Computed values

1. Al2O6PbSn [I-42m]: DFT (PBEsol) formation energy from the elements -2.11 eV per atom
2. SSeTa, two-dimensional (2D) nanosheet: DFT (PBEsol) density of states N(E) averaged over approximately EF ± 0.2 eV 0.767 states/eV per atom
3. BaSrIn2As2 [Pm]: MACE-MPA-0 (machine-learned potential) (remark: without LO-TO splitting) top zone-centre optical mode 153 cm-1
4. chalcopyrite CuInSe2 [I-42d], -1.5% biaxial strain in the (001) plane: DFT (PBEsol) mean atomic volume 23.8 Å³/atom [experiment: unstrained CuInSe2 (I-42d): volume 24.26 Å³/atom (diffraction)]
5. brizziite (sodium metaantimonate): DFT-LDA calculated VBM–CBM gap 2.73 eV [experiment: band gap 3.6 eV (ilmenite)]
6. AlN4Sc3 [P-43m], -0.75% uniaxial strain parallel to [110]: r2SCAN meta-GGA mean atomic volume 13.4 Å³/atom
7. diyttrium trichloride [C2/m], (001)-plane biaxial strain: +3.6%: PET-OMat-S+D3(BJ) (machine-learned potential) strain energy 10.55 meV per atom, average in-plane normal stress (+ tensile, − compressive) 1.718 GPa
8. Ge7Si [P3m1], -1.5% uniaxial strain along [11-20]: PET-OMAD-S (machine-learned potential) mean atomic volume 22.2 Å³/atom
9. AuPdSn8 [C222], -0.8% uniaxial strain parallel to [010]: DFT (PBEsol) maximum first-shell Pd–neighbour separation r_max 2.789 Å, ⟨ε⊥⟩ 0.286 %
10. titanium digermanide [Cmcm]: PET-OMat-S (machine-learned potential) relative energy vs. the Immm polymorph -126.9 meV per atom
11. wurtzite gallium monophosphide [P63mc]: DFT-LDA calculated Eg^dir 1.259 eV [experiment: GaP (P63mc): band gap 2.19 eV (nanostructure, film, 10 K, photoluminescence excitation)]
12. Ga2InO6Y [R32]: SevenNet-0 (machine-learned potential) (remark: without LO-TO splitting) top zone-centre optical mode 634 cm-1
13. Pt3S6TaTe2 [P-6m2]: PBE+D3(BJ) density 8.698 g/cm³, average nearest-neighbor distance 2.518 Å, a-axis length 3.457 Å, cell parameter along the c axis 22.39 Å, average nearest-neighbor distance at the 6-coordinate Pt site 2.538 Å
14. tin(IV) oxide [P3221]: HSE06@PBE calculated Eg^dir 3.446 eV [experiment: SnO2 (P42/mnm): band gap 3.5 eV (approximate)]
15. BaYV2O6 [P-1]: r2SCAN meta-GGA net magnetic moment μ 0.30 μB per atom
16. Co6LiP4 [P-6m2]: rSCAN density of states N(E) averaged over approximately EF ± 0.4 eV 0.549 states/eV per atom
17. HfO4Sn [Cmmm], in the SnGeO4 lattice: PW91 calculated Eg^dir 3.138 eV
18. Ga2InLuO6 [P-3m1]: DFT (PBEsol) static relative permittivity 15.7
19. Cd4Mg3Te8Zn [I-4m2]: DFT (PBEsol) CBM effective mass 0.10 m₀
20. BaO6PbZr2 [Amm2]: SevenNet-l3i5 (machine-learned potential) (remark: without LO-TO splitting) top zone-centre optical mode 681 cm-1
21. cubic PbTiO3 [Pm-3m], at 16 GPa: DFT (PBE) mean atomic volume 11.6 Å³/atom [experiment: PbTiO3 (P4mm) at ambient pressure: volume 12.67 Å³/atom (158 K, diffraction)]
22. hexagonal close-packed platinum: PBEsol+SOC density of states N(E) averaged over approximately EF ± 0.2 eV 1.667 states/eV per atom, mean Fermi velocity ⟨vF⟩ 3.393 10⁵ m/s
23. RuNiCl6, sheet, -1% biaxial strain in its plane: DFT (PBEsol) average nearest-neighbor distance 2.269 Å, height difference Δz between the highest and lowest atoms 2.550 Å, distance from chlorine to the closest atom in its first coordination shell 2.263 Å, maximum first-shell Cl–neighbour separation r_max 2.311 Å
24. La2O6W [I-42m]: PBEsol+U (remark: doubtful) directionally averaged hole effective mass (harmonic mean) 2.232 m₀